First-principles data

antifluorite K2Se in Fm-3m | r2SCAN | average volume per atom 37.8 Å³ per atom [experiment: volume = 37.69 Å³/atom (diffraction)]
ScGaN2 in R-3m | PBEsol | average volume per atom 10.3 Å³ per atom